Simulation summary

We ran GGA-PBE on ScRbTe₂ (R-3m) and found that its volume is 34.7 Å³/atom.

We ran r²SCAN on Au₂Ti (I4/mmm) (spin-unpolarized) and found that its formation energy is -0.46 eV/atom.

When antiperovskite Rb₃OBr is calculated with r2SCAN+rVV10, the formation energy is -1.46 eV/atom.

We ran r²SCAN on Ir₂FeMn₅Ge (Pmn2₁) and found that its volume is 13.6 Å³/atom.

We ran r²SCAN on Na₅RbSe₃ (P-3m1) and found that its calculated band gap is 2.43 eV.

We ran HSE on RaCuScSe2S (Cmcm) and found that its formation energy is -1.72 eV/atom.

We ran r2SCANh on BPS4 (I-4) and found that its volume is 19.1 Å³/atom. Experiment gives BPS4 (I222) a volume of 22.15 Å³/atom (diffraction).

When CsAgBr2 (Cmcm) is calculated with HSE06 under pressure (with r2SCAN+rVV10's cells and pressures), the least direct HSE06 gap's slope with the logarithm of the volume is -1.46 eV.

When MnBa₂Se₃ (C222₁) is calculated with a learned potential, on a structure that the potential relaxed and DFT didn't, the volume by a learned potential, on a structure that it relaxed and DFT didn't is 30.77 Å³ per atom, the formation energy by a learned potential, on a structure that it relaxed and DFT didn't is -1.892 eV per atom and the energy above rivals by a learned potential, on a structure that it relaxed and DFT didn't is 52 meV per atom. Experimentally, MnBa2Se3 (Pnma) has a volume of 30.18 Å³/atom (diffraction).

We ran r²SCAN on Sn₂InCo₃ (P6/mmm) and found that its formation energy is 0.06 eV/atom.

When TaZrC₂ (P6₃/mmc) is calculated with r²SCAN, the formation energy is -0.81 eV/atom.

We ran r²SCAN on FeSc₂Si₂ (C2/m) (spin-unpolarized) and found that its volume is 16.1 Å³/atom.

We ran GGA-PBE on Mg2PtSi (P63/mmc) and found that its density is 6.55 g/cm³, its cohesive energy is 3.88 eV/atom and its states at Fermi level is 0.24 per eV per atom.

We ran r²SCAN on LiInSnF6 (R3) and found that its formation energy is -2.69 eV/atom.

When Na₂GeTeO₆ (R3) is calculated with r2SCAN+rVV10, the shear modulus is 51 GPa and the Young's modulus is 131 GPa.

When WVHf (Imma) is calculated with GGA-PBE, the density is 13.21 g/cm³, the energy above competing phases is -4 meV/atom, the cohesive energy is 6.84 eV/atom and the states at Fermi level is 1.38 per eV per atom.

When La2Sm3CuBi3 (P63/mcm) is calculated with r²SCAN (remark: 4f moments left out; the magnetic order is undecided), the largest atomic moment is 0.09 μB, the magnetisation is 0.04 T, the size of the spin polarisation at Fermi level is 3 % and the lead of parallel spins over the best other order is 2 meV per magnetic atom.

We ran DD-r2SCANH with spin-orbit coupling on Cs₃ICl₂ (P4/mmm) and found that its excess of the least direct gap over the band gap by DD-r2SCANH is 0.00 eV.

We ran HSE on CaTl₂Te₂ (R-3m) and found that its calculated least direct gap is 1.69 eV.

When ordered Rb₁.₅Li₁.₅Sb (R-3m) is calculated with r2SCAN+rVV10, the formation energy is -0.60 eV/atom.

When K₆Mg₅C₈O₂₄ (R-3m) is calculated with r2SCAN+rVV10, the volume is 11.6 Å³/atom.

We ran r2SCAN+D4 on β-HfNCl and found that its net magnetic moment is 0.00 μB/atom.

When NaFeF6 (R-3) is calculated with r2SCAN+U (remark: the magnetic order is undecided), the net magnetic moment is 0.38 μB/atom.

When VNiLiO₄ (P4₁22) is calculated with r2SCAN+U, the oxidation limit against Li is 4.00 V, the reduction limit against Li is 2.59 V, the capacity for Li of the first step of oxidation is 148 mAh/g and the capacity for Li of the first step of reduction is 106 mAh/g.